First-principles data

PbTiS3 (P4mm) was studied in PBEsol (remark: without LO-TO splitting), where its highest phonon wavenumber at q = 0 (without LO–TO splitting) equals 462 cm-1.
Zr2Ni (I4/mcm) was studied in r2SCAN, where its V/N equals 18.3 Å³ per atom. Experiment gives it a volume of 18.47 Å³/atom (diffraction).
Within TPSS, CaF2-type NiSi$_2$ is found to have a DOS near E$_F$ (about ±0.4 eV) of 0.273 states/eV per atom.
Within r2SCAN, LiMgPdCd (F-43m) is found to have a DOS near E$_F$ (about ±0.2 eV) of 0.339 states/eV per atom and a mean carrier speed at the Fermi energy of 10.07 10⁵ m/s.
HfAu$_2$Al (Fm-3m) was studied in PBEsol, where its ρ$_{calc}$ equals 14.29 g/cm3, its average distance from each atom to its closest neighbor equals 2.828 angstrom, its lattice constant a equals 6.532 angstrom and its mean bond length between the Al site and its 8 nearest neighbours equals 2.828 angstrom. Experimentally, it has a = 6.55 Å (Cu2AlMn type, from two-phase alloy of this nominal composition, X-ray powder diffraction).
Within r²SCAN0, 2H-AgInO$_2$ (P6$_3$/mmc) is found to have a calculated band gap of 2.68 eV. Experimentally, AgInO2 (3-layer polytype, R-3m) has a band gap of 2.05 eV (powder, diffuse reflectance).
TiHfCAs (P3m1) was studied in revPBE, where its DOS near E$_F$ (about ±0.2 eV) equals 0.735 states/eV per atom and its mean carrier speed at the Fermi energy equals 2.646 10⁵ m/s.
antifluorite Li$_2$S (uniaxial [111] strain of -1%) was studied in GW (G0W0 from PBE), where its calculated band gap equals 5.05 eV.